Simulation summary

With r2SCAN+rVV10, we obtain for Ba7O6 (R-3) a calculated bandgap of 0.00 eV.
Experiment gives BN (F-43m) a band gap of 6.0 eV (cubic). Calculations on zinc-blende boron nitride with HSE06 yield a calculated bandgap of 5.80 eV.
In experiments on YTaO4 (C2/c), the band gap is 5.0 eV (transmittance). With DD-r2SCANH with spin-orbit coupling, we obtain for M-yttrium orthotantalate (C2/c) a calculated bandgap of 6.70 eV.
Calculations on CdAu2SiS4 (P-4) with HSE06 yield a calculated bandgap of 3.70 eV.
With HSE06, we obtain for CsCuZnTe2 (I-4m2) a calculated bandgap of 1.71 eV.
With HSE06+D3, we obtain for TlTiTaO5 (Pnma) a calculated bandgap of 4.16 eV.
Calculations on KIn3S5 (R32) with r2SCAN+rVV10 yield a calculated bandgap of 2.18 eV.
With r2SCAN+rVV10, we obtain for IrCdBi (F-43m) a calculated bandgap of 0.00 eV.
As measured, TeO2 (α, P41212) has an optical gap of 3.75 eV. Calculations on tellurium(IV) oxide (TeO2) (P-3m1) with HSE06 yield a calculated bandgap of 0.32 eV.
With r2SCAN+U, we obtain for LiMnF3 (R3c) a calculated bandgap of 4.50 eV.
Calculations on Ba4YBi2TaO12 (Cm) with HSE06 yield a calculated bandgap of 2.47 eV.
Calculations on LaZnGeH (P3m1) with HSE06 yield a calculated bandgap of 0.54 eV.
Calculations on copper sesquioxide (Cu2O3) (I-4m2) with HSE06 yield a calculated bandgap of 0.23 eV.
When Mg0.25Zn0.75Te (alloy, F-43m) is measured, the band gap is 2.4 eV (UV-vis-NIR transmittance). With r2SCAN+rVV10, we obtain for ordered Mg0.25Zn0.75Te (I-42m) a calculated bandgap of 2.00 eV.
Calculations on 2H-NaTaS2 with DD-r2SCANH with spin-orbit coupling yield a calculated bandgap of 1.15 eV.
Calculations on ordered K0.875Na0.125NbO2F2 (P1) with r2SCANh yield a calculated bandgap of 4.26 eV.
With DD-r2SCANH with spin-orbit coupling, we obtain for LaAcO2Te (Pmmn) a calculated bandgap of 3.21 eV.
With HSE06, we obtain for MgRuB4 (Pbam) a calculated bandgap of 0.00 eV.
Calculations on Cs2NaP3O9 (R3) with DD-r2SCANH with spin-orbit coupling yield a calculated bandgap of 9.55 eV.
With DD-RSH-CAM with spin-orbit coupling, we obtain for Cs6Ta5ReOCl4F30 (P1) a calculated bandgap of 5.97 eV.
Calculations on K2CuV2O7 (P-42_1m) with r2SCAN+rVV10 yield a calculated bandgap of 1.49 eV.
Calculations on ordered Mg0.25Cd0.25Zn0.5P (P2_1) with an optimally tuned hybrid with spin-orbit coupling yield a calculated bandgap of 1.32 eV.
Calculations on Ba4As2Se (I-42d) with HSE06 yield a calculated bandgap of 1.80 eV.
With HSE06, we obtain for Bi3TaO7 (C222_1) a calculated bandgap of 3.37 eV.
With r2SCAN, we obtain for Zr4RhH12 (Im-3m) a calculated bandgap of 0.00 eV.
With r2SCANh, we obtain for HgTi2O5 (P-1) a calculated bandgap of 3.91 eV.
Calculations on Tc2Se3S (P-1) with HSE06 yield a calculated bandgap of 1.32 eV.
With HSE06, we obtain for Sb2TeS2 (R3m) a calculated bandgap of 1.05 eV.
Calculations on hafnium oxysulfide (HfOS) (R-3m) with HSE06 yield a calculated bandgap of 3.40 eV.
Calculations on Hf2ZnN (P63/mmc) with r2SCAN yield a calculated bandgap of 0.00 eV.
With r2SCAN+rVV10, we obtain for NaZn2Cr2O10H3 (C2/m) a calculated bandgap of 2.33 eV.
Experimentally, NbON (P21/c) has a band gap of 2.1 eV (film). Calculations on niobium(V) oxynitride (NbON) (Pca2_1) with HSE06 yield a calculated bandgap of 2.35 eV.